Computed values

[PBEsol] CuAu-type In0.5Ga0.5P, uniaxial [001] strain of +0.5%: volume per atom = 22.7 A^3/atom
[HSE06] tetragonal Ti3WIn2 in P4/mmm, no. 123: DOS within ~0.2 eV of EF = 0.451 states/eV per atom
[AM05] pyrite-type GeN2, ε_biax = +1.5% in the (001) plane: volume per atom = 8.9 A^3/atom
[HSE06] SnPbSi2O8 in Cmm2, on the lattice of SnGeSi2O8: calculated direct gap Eg,dir = 3.830 eV
[PBEsol] tetragonal Na3TaSe4 in I-42m, no. 121: lowest ω_opt(Γ) (< 0 if imaginary) = 26.49 cm^-1, ε∞ (isotropic average) = 3.877, directionally averaged long-wavelength refractive index = 1.969, optical anisotropy Δn (ne − no) = -0.018
[r2SCAN] bcc Ba, ε_biax = -3% in the (001) plane: product of resistivity and electron mean free path in the ab plane = 25.15 10⁻¹⁶ Ω m², ρλ product along [001] = 22.54 10⁻¹⁶ Ω m², E_strained − E_unstrained = 4.963 meV atom⁻¹, mean in-plane stress (negative in compression) = -0.378 GPa
[r2SCAN] hexagonal AgCuGa2O4 in P-6m2, no. 187, pressurized to 4.5 GPa: volume per atom = 11.1 A^3/atom
[PBEsol] GaAl3As4 in Amm2: calculated direct gap Eg,dir = 1.074 eV [lab value: Ga0.25Al0.75As (alloy, F-43m): smallest direct gap 2.42 eV (300 K, Schottky barrier photoresponse)]
[PBEsol] monoclinic SbSO3F in P21/m, no. 11 (remark: doubtful): lattice constant a = 4.685 Å, lattice angle β of the conventional cell = 94.40 °
[MS-PBEl] 2H delafossite AgAlO2, uniaxial [0001] strain of +3%: volume per atom = 11.5 A^3/atom [lab value: unstrained AgAlO2 (P63/mmc): volume 11.09 Å³/atom (diffraction)]
[PBEsol] CuHg2InTe4 in Cm, +1.2% biaxial strain in the (010) plane (remark: without LO-TO splitting): top zone-centre optical mode = 167 cm^-1
[WC] tetragonal BaSe2 in I4/mcm, no. 140, at the lattice parameters of CaSe2: calculated direct gap Eg,dir = 1.311 eV